{"formula": "cubic MgYCu₂", "sg": "Fm-3m", "xc": "PBEsol", "K_0 [GPa]": 77}
{"formula": "tetragonal In₃Ga₂Al₂P₇", "sg": "I-4m2", "case": "fixed In₃Ga₂Al₂As₇ cell", "xc": "r²SCAN", "remark": "without LO-TO splitting", "highest optical phonon frequency at Γ [cm^-1]": 405}
{"formula": "LiGaSSe", "sg": "I212121", "xc": "PBEsol", "computed bandgap [eV]": 2.54}
{"formula": "tetragonal ZnYPd₂", "sg": "P4/mmm", "xc": "r2SCAN+rVV10", "DOS within ~0.2 eV of E_F [states/eV per atom]": 0.392, "Fermi-surface average of v_F [10⁵ m/s]": 6.377}
{"formula": "orthorhombic BaSrCaAs₂", "sg": "Cmc2₁", "xc": "PET-OMAD-S (machine-learned potential)", "lowest zone-centre optic mode frequency (negative when imaginary) [cm^-1]": 53.08}
{"formula": "LiO2", "sg": "Immm", "xc": "CHGNet 0.3.0 (machine-learned potential)", "remark": "doubtful: it relaxed to a cell whose proportions differ from the given one's by over 8%", "volume per atom [Å³/atom]": 10.0, "experimental value": "LiO2 (Fm-3m): volume = 8.59 Å³/atom (diffraction)"}
{"formula": "Hf2NiAu", "sg": "P4mm", "xc": "PBEsol", "θ_D from the mean sound velocity [K]": 266.5}
{"formula": "trigonal In₅AlP₄As₂", "sg": "P3m1", "xc": "HSE06", "remark": "doubtful: it includes the strain energy of another functional's geometry", "formation energy per atom [eV/atom]": -0.38}
{"formula": "trigonal Nb₂W₂VC₅", "sg": "P3m1", "xc": "PET-OMat-S (machine-learned potential)", "formation energy per atom [eV/atom]": -0.17}
{"formula": "hexagonal MgTa₃B₈", "sg": "P6/mmm", "xc": "r2SCAN-L", "DOS within ~0.4 eV of E_F [states/eV per atom]": 0.250}
{"formula": "r-BN", "sg": "R3m", "xc": "rev-vdW-DF2", "remark": "without LO-TO splitting", "highest optical phonon frequency at Γ [cm^-1]": 1341, "experimental value": "highest zone-centre phonon = 1366 cm⁻¹ (rhombohedral, ABC stacking, powder, Raman spectroscopy)"}
{"formula": "rhombohedral SiSn", "sg": "R-3m", "case": "+1% [0001] uniaxial strain", "xc": "LDA", "DOS within ~0.2 eV of E_F [states/eV per atom]": 0.235, "Fermi-surface average of v_F [10⁵ m/s]": 4.762}
{"formula": "Hf2Ti2O", "sg": "P4/mmm", "case": "+2% uniaxial strain along [110], other dimensions held", "xc": "HSE06", "lowest zone-centre optic mode frequency (negative when imaginary) [cm^-1]": 111.7}
{"formula": "trigonal Rh₂CuAl₂", "sg": "P3m1", "xc": "r²SCAN", "formation energy per atom [eV/atom]": -0.55}
{"formula": "trigonal Ba₃Mg₂Cu₂P₄", "sg": "P-3m1", "xc": "r²SCAN", "lowest zone-centre optic mode frequency (negative when imaginary) [cm^-1]": 52.33}
{"formula": "tetragonal YC₂", "sg": "I4/mmm", "case": "(001)-plane biaxial strain: +2%", "xc": "HSE06", "volume per atom [Å³/atom]": 14.4, "experimental value": "unstrained YC2 (I4/mmm): volume = 13.95 Å³/atom (diffraction)"}